| Formula | Symmetry | Case | Functional | V/N [Å3/atom] | experimental value |
|---|---|---|---|---|---|
| Ca3PbTe4 | Pm-3m, no. 221 | - | PET-OMAD-S (machine-learned potential) | 31.9 | - |
| SrGaGeH | P3m1 | +0.5% biaxial strain in the (0001) plane | GGA-PBEsol | 18.7 | - |
| yttrium phosphide | Fm-3m, no. 225 | - | GGA-PBE | 22.8 | volume 22.69 Å³/atom (diffraction) |
| GaAlN2 | P4/mmm, no. 123 | - | DFT-LDA | 8.8 | - |
| SrIr2 | Fd-3m, no. 227 | - | DFT-LDA | 18.2 | - |
| HfMg2B6 | R-3m, no. 166 | - | PET-OMAD-S (machine-learned potential) | 9.6 | - |
| AlB2-type VB2 | P6/mmm | - | r²SCAN | 7.8 | volume 7.82 Å³/atom (diffraction) |
| pyrite iron(II) disulfide | Pa-3, no. 205 | - | PET-OMAD-S (machine-learned potential) | 12.6 | volume 13.25 Å³/atom (295 K, diffraction) |
| CuAg3Br4 | Pm-3m, no. 221 | - | GFN1-xTB (tight binding) | 23.9 | - |
| rock-salt lead selenide | Fm-3m, no. 225 | ε_biax = -1.6% in the (001) plane | DFT-LDA | 26.2 | unstrained PbSe (Fm-3m): volume 28.45 Å³/atom (120 K, diffraction) |
| cubic aluminum nitride | F-43m, no. 216 | - | DFT-LDA | 10.3 | AlN (P63mc): volume 10.43 Å³/atom (diffraction) |
| rock-salt ZrC | Fm-3m | at 1.5 GPa | PET-OMAD-S (machine-learned potential) | 12.6 | ZrC (Fm-3m) at ambient pressure: volume 12.98 Å³/atom (298 K, diffraction) |
| 1T-lithium titanium disulfide | P-3m1, no. 164 | ε_biax = +1.6% in the (11-20) plane | GGA-PBEsol | 15.6 | unstrained LiTiS2 (P-3m1): volume 16.03 Å³/atom (diffraction) |
| rock-salt titanium carbide | - | external pressure of 6 GPa | AM05 | 9.7 | TiC (Fm-3m) at ambient pressure: volume 10.13 Å³/atom (diffraction) |
| B2NP | I-42d, no. 122 | - | SevenNet-0 (machine-learned potential) | 8.4 | - |
| Co3OsAl4 | Im-3m, no. 229 | - | GGA-PBEsol | 11.9 | - |
| silver aluminium sulfide | P3m1, no. 156 | +1.5% [0001] uniaxial strain | GGA-PBE | 18.8 | unstrained AgAlS2 (P3m1): volume 18.14 Å³/atom (diffraction) |
| BAlPSb | P3m1, no. 156 | - | PET-OMAD-S (machine-learned potential) | 19.2 | - |
| zinc-blende BP | F-43m | - | PBE+D3(BJ) | 11.4 | volume 11.77 Å³/atom (diffraction) |
| CaF2-type PtGa2 | - | - | r²SCAN | 17.4 | volume 17.21 Å³/atom (diffraction) |
| AlB2-type molybdenum diboride | - | - | r²SCAN | 8.7 | volume 8.27 Å³/atom (diffraction) |
| ScAlN2 | P3m1 | - | GGA-PBEsol | 12.2 | - |
| sodium hexafluoroantimonate | Fm-3m, no. 225 | - | r²SCAN | 17.7 | volume 17.13 Å³/atom (diffraction) |
| TaMo | Pm-3m | - | optB88-vdW | 16.8 | - |